Calculated properties

compound & symmetry & system & method & remark & result & experiment \\
\hline
La2Y2Sn2O & I4/mmm & - & LDA & - & enthalpy of formation -1.55 eV per atom & - \\
tungstenite (WS$_{2}$) & P6$_{3}$/mmc, no. 194 & under +2.25% shear between [0001] and [1$\bar{1}$00] & MN12-SX & - & calculated minimum direct band gap 2.383 eV & WS2 (P63/mmc): smallest direct gap = 1.97 eV (roughly, as the A exciton's energy, at an unstated temperature, by spectroscopic ellipsometry, on exfoliated multilayer flakes) \\
NiAs-type AlAs & P63/mmc & - & PBEsol & - & DOS within ~0.2 eV of E$_{F}$ 0.207 states/eV per atom; average Fermi velocity 6.626 10⁵ m/s & - \\
rhombohedral In$_{3}$Al$_{2}$P$_{2}$Sb$_{3}$ & R3m, no. 160 & biaxially strained by -1.5% in the (0001) plane & PBEsol & without LO-TO splitting & highest optical phonon frequency at Γ 420 cm-1 & - \\
rhombohedral Sn$_{2}$Pb$_{3}$Se$_{2}$Te$_{3}$ & R3m, no. 160 & - & PET-OMat-S (machine-learned potential) & - & single-crystal elastic constant C44 14.13 GPa; Poisson's ratio (Voigt–Reuss–Hill average) 0.321; polycrystalline longitudinal elastic wave velocity v$_{l}$ 2.675 km s⁻¹; speed of sound (shear waves, polycrystal) 1.374 km s⁻¹; Debye temperature Θ$_{D}$ from the average sound velocity 143.8 K & - \\
tetragonal V$_{2}$NiCu & P4/mmm, no. 123 & - & PBEsol & - & electrical resistivity at 300 K 17.9 μΩ-cm & - \\
tetragonal Ir$_{5}$Al$_{4}$Ge & P4/mmm, no. 123 & +1% [110] uniaxial strain & MACE-MPA-0 (machine-learned potential) & - & volume per atom 13.9 Å3/atom & - \\
NiWF6 & R-3 & - & LDA & - & maximum local spin moment 1.246 Bohr magnetons & - \\
B3PAsSb & P3m1 & - & PBEsol & - & m$_{e}$* 0.31 m0 & - \\
rhombohedral InGa$_{5}$AlP$_{7}$ & R3m, no. 160 & - & PET-MAD-S 1.6 (machine-learned potential) & - & enthalpy of formation -0.51 eV per atom & - \\
Ga3Al2P2Sb3 & R3m & +1% biaxial strain in the (0001) plane & HSE06 & - & calculated band-gap energy 0.82 eV & - \\
tetragonal Au$_{2}$AgSb$_{2}$Sn & P$\bar{4}$m2, no. 115 & - & LDA & - & DOS within ~0.2 eV of E$_{F}$ 0.300 states/eV per atom & - \\
tetragonal BaCaZn & P4/mmm, no. 123 & - & PBEsol & - & bulk modulus B 20 GPa & - \\
Cd3ZnTe4 & R3m & - & r2SCAN & - & volume per atom 33.5 Å3/atom & - \\
rhombohedral MgCdZnS$_{3}$ & R3m, no. 160 & uniaxial ε_[11$\bar{2}$0] = +2%, ε$_{⊥}$ = 0 & PBEsol & - & energy difference ΔE with respect to the unstrained lattice 2.461 meV/atom; longitudinal stress in uniaxial tension (+) or compression (−) 1.762 GPa & - \\
orthorhombic SrCaAg$_{2}$ & Amm2, no. 38 & - & BEEF-vdW & - & enthalpy of formation -0.33 eV per atom & - \\
rhombohedral InGaN$_{2}$ & R3m, no. 160 & 4 GPa & r2SCAN & - & cell length a 3.331 angstrom; c 16.48 angstrom; ρ$_{calc}$ 6.689 g cm⁻³; average nearest-neighbor distance ⟨d$_{NN}$⟩ 1.982 angstrom; shortest bond length from In to its first coordination sphere 2.096 angstrom; maximum first-shell In–neighbour separation r$_{max}$ 2.156 angstrom & - \\
monoclinic CuAgIn & Cc, no. 9 & - & HSE06 & - & bulk modulus B 82 GPa & - \\
monoclinic Co$_{2}$SbAsS$_{2}$ & P2$_{1}$, no. 4 & +1% [001] uniaxial strain & PET-OMat-S+D3(BJ) (machine-learned potential) & - & volume per atom 15.2 Å3/atom & - \\
tetragonal TiNb$_{2}$Al$_{2}$ & P4/mbm, no. 127 & - & HSEsol+SOC & - & calculated band-gap energy 0.00 eV & - \\
Ti3Pt4 & I4/mmm & +1.6% uniaxial strain along [100] & BEEF-vdW & - & DOS within ~0.2 eV of E$_{F}$ 0.859 states/eV per atom; energy difference ΔE with respect to the unstrained lattice 0.731 meV/atom; longitudinal stress in uniaxial tension (+) or compression (−) 0.943 GPa & - \\
Al2BNP2 & Cm & - & PBEsol & - & enthalpy of formation -0.59 eV per atom & - \\
tetragonal K$_{3}$Au$_{2}$I & P4/mmm, no. 123 & - & vdW-DF3-opt1 & doubtful: the gap is so narrow that the bands may be inverted & m$_{e}$* 0.31 m0 & - \\
Sr4As2ClBr & P2/m & - & SevenNet-l3i5 (machine-learned potential) & - & enthalpy of formation -1.67 eV per atom & - \\
tetragonal MgSc$_{2}$Ru & P4/mmm, no. 123 & - & PBEsol+DMFT & - & largest lasting magnetic moment of any d shell in the paramagnetic regime 0.021 Bohr magnetons; instantaneous d-shell moment (maximum over sites) 1.438 Bohr magnetons; mass enhancement m*/m 1.025 & - \\
wurtzite BeS & - & 4.5 GPa & r2SCAN & - & min. optical phonon freq. at Γ (imag. as negative) 163.8 cm-1; lattice thermal conductivity at room temperature, averaged over x, y and z 165.5 W/m-K; phonon thermal conductivity perpendicular to the c-axis at room temperature 168.2 W/m-K; lattice thermal conductivity κ$_{L}$ along c at room temperature 160.0 W/m-K; average κ$_{L}$ at room temperature (isotopically pure) 179.4 W/m-K & - \\
monoclinic Ba$_{3}$CoO$_{6}$ & C2/m, no. 12 & - & r2SCAN & doubtful: two programs disagree under PBEsol & maximum local spin moment 1.825 Bohr magnetons & - \\
tetragonal Y$_{3}$ZnAl$_{2}$ & P4/mmm, no. 123 & - & PBEsol & - & enthalpy of formation -0.42 eV per atom & - \\
Fe2Co2Al & R-3m & - & EAM (force field) & - & G$_{VRH}$ 67.35 GPa; isotropic Young's modulus in the Voigt–Reuss–Hill (VRH) scheme 176.0 GPa; single-crystal elastic constant C11 275.6 GPa; single-crystal elastic constant C12 109.5 GPa; single-crystal elastic constant C13 85.89 GPa; single-crystal elastic constant C33 254.8 GPa & - \\
Ir2In3 & P-3m1 & - & r2SCAN & - & phonon-limited basal-plane resistivity at room temperature 14.55 μΩ-cm; 300 K lattice-scattering resistivity along c 30.23 μΩ-cm; EPC constant λ 0.437; mean free path l$_{e}$ of conduction electrons at room temperature 7.045 nm & - \\
SrCu2Sn2 & C2/m & - & r2SCAN+SOC & - & DOS within ~0.2 eV of E$_{F}$ 0.383 states/eV per atom & - \\
SrZrO3 & Pnma & +6.75% shear strain between [010] and [100] & r2SCAN & - & average nearest-neighbor distance ⟨d$_{NN}$⟩ 2.178 angstrom; shortest bond length from Sr to its first coordination sphere 2.510 angstrom; maximum first-shell Sr–neighbour separation r$_{max}$ 3.012 angstrom & - \\